Calculated properties

crystal & symmetry & system & functional & remark & result & measured \\
\hline
UCuSb2 & P4/nmm & (101) surface, 11.7 Å film & rVV10 & doubtful: it includes the strain energy of another functional's geometry & γ$_{surf}$ 0.93 J m⁻² & - \\
Pb4SnS2Se3 & Cm & (010) surface, 8.5 Å film & HSE & - & computed E$_g$ (direct) 1.666 eV & - \\
Al$_2$Nb$_3$C & No. 213 & Ni$_{\mathrm{Al}}$ defect, sublattice concentration 1/8 & PBEsol+DMFT & - & largest persistent d-electron local moment in the paramagnet 0.050 μB; max. d-shell μ$_{inst}$ 1.700 μB & - \\
In$_3$CuPd$_{12}$ & No. 123 & Hg$_{\mathrm{In}}$ defect (site 1 of 2), sublattice concentration 1/6 & r²SCAN & - & substitutional energy 1.32 eV & - \\
Ir4Co & I4/m & (110) surface, 4.2 Å film & GGA-PBEsol & - & nearest-neighbor distance averaged over all atoms 2.523 Å; slab thickness between the outermost nuclei 2.965 Å; minimum nearest-neighbour distance 2.510 Å & - \\
DyTi2InGa3 & Fmm2 & - & GGA-PBEsol & - & mean interatomic distance between indium and its 9 nearest neighbouring atoms 2.870 Å & - \\
tin selenide & No. 139 & (110) surface plane, thickness t = 9.1 Å & GGA-PBEsol & - & EA 4.15 eV & SnSe (orthorhombic (GeS-type, Pnma)): electron affinity 4.03 eV ((100) face, photoemission plus optical absorption) \\
MnTlAsI$_6$ & No. 149 & (11$\bar{2}$0) surface plane, thickness t = 14.6 Å & GAM & doubtful: it includes the strain energy of another functional's geometry & γ$_{surf}$ 0.00 J m⁻² & - \\
Mg2ZnS2Se & Cmc21 & Cu substituting for Zn, 1 in 8 & GGA-PBEsol & - & substitutional energy 1.98 eV & - \\
Cd$_2$MgCl$_6$ & No. 12 & isolated sheet, 2 layers thick & DFT-LDA & - & computed E$_g$ (direct) 3.739 eV & - \\
LaHS$_2$ & No. 11 & (100) surface plane, thickness t = 15.6 Å & GGA-PBEsol & - & EA 3.08 eV & - \\
Zn$_2$Rh$_2$Y & No. 127 & (100) surface plane, thickness t = 18.0 Å & GGA-PBEsol & - & γ$_{surf}$ 1.94 J m⁻² & - \\
titanium monoxide & No. 189 & La$_{\mathrm{Ti}}$ defect (6-fold site), sublattice concentration 1/18 & GGA-PBEsol & - & D(E) averaged from about 0.4 eV below to about 0.4 eV above E$_F$ 0.183 states/eV per atom & - \\
Pd$_4$Sc$_2$LaMg & No. 166 & (11$\bar{2}$0) surface plane, thickness t = 6.8 Å & r2SCAN+D3(BJ)-ATM & - & D(E) averaged from about 0.2 eV below to about 0.2 eV above E$_F$ 0.620 states/eV per atom & - \\
SbSe & No. 12 & isolated sheet, 3 layers thick & HSE06+D3(BJ) & doubtful & EA 4.74 eV & - \\
SnHg$_2$SiAs$_4$ & No. 82 & Tl$_{\mathrm{Hg}}$ defect (site 2 of 2), sublattice concentration 1/8 & r²SCAN & - & substitutional energy 0.41 eV & - \\
MgZr2 & C2/m & Hf substituting for Zr, 1 in 24 & MACE-MPA-0 (machine-learned potential) & - & substitutional energy 0.01 eV & - \\
silver dicyanamide & No. 62 & Mo$_{\mathrm{Ag}}$ defect, sublattice concentration 1/8 & vdW-DF-C09 & doubtful: differences from other cells or methods may come from unequal k-meshes, smearings or other settings & maximum local spin moment 3.594 μB & - \\
Sc3In2Al3N8 & R3m & - & r²SCAN & - & formation energy per atom -1.22 eV atom⁻¹ & - \\
Co₅Nb₅PtRu & Imm2, no. 44 & - & HSE & doubtful: it includes the strain energy of another functional's geometry & formation energy per atom -0.28 eV atom⁻¹ & - \\
GaAgMg$_2$Se$_3$S & No. 8 & - & SevenNet-l3i5 (machine-learned potential) & - & incompressibility 48 GPa & - \\
Pd3As & P1 & P substituting for As, 1 in 8 & r2SCAN-L & doubtful: it includes the strain energy of another functional's geometry & substitutional energy -0.31 eV & - \\
In$_4$PAs$_3$ & No. 17 & Si$_{\mathrm{As}}$ defect (site 3 of 3), sublattice concentration 1/12 & HSE & doubtful & total magnetization of the cell 0.999 μB & - \\
Pd8AgZn2 & Immm & (010) surface, 10.3 Å film & HSE & - & workfunction 4.85 eV & - \\
InAlPSb & R3m & (11-20) surface, 8.4 Å film & DFT-LDA & - & IP 5.09 eV & - \\
RuAg$_2$Br$_6$ & - & isolated sheet & HSE12s & - & computed widest band gap in the vicinity of the Fermi level 0.938 eV; maximum local spin moment 1.715 μB & - \\
TiSi2 & P3212 & Bi substituting for Ti, 1 in 9 & BEEF-vdW & - & D(E) averaged from about 0.4 eV below to about 0.4 eV above E$_F$ 0.423 states/eV per atom & - \\
Ti$_6$SiC$_2$N$_2$ & No. 12 & - & PET-MAD-S 1.6 (machine-learned potential) & - & volume 11.8 Å3/atom & - \\
Be$_2$GeSiAs$_2$P$_2$ & No. 1 & - & GGA-PBEsol & - & electron band mass 0.30 m_e & - \\
MgLaCuGa & F-43m & neutral Ga-on-Mg antisite, 32-atom cell, from the pure elements & HSE & doubtful: it includes the strain energy of another functional's geometry & ΔE$_f$ 0.16 eV & - \\
Sc2SnN & R-3m & - & r²SCAN & - & lattice parameter a 3.298 Å; lattice parameter c 21.64 Å; mass per unit volume 5.441 g cm⁻³; nearest-neighbor distance averaged over all atoms 2.451 Å; minimum nearest-neighbour distance 2.238 Å & - \\
PbCaGeO$_4$ & No. 43 & - & GGA-PBEsol & - & incompressibility 85 GPa & - \\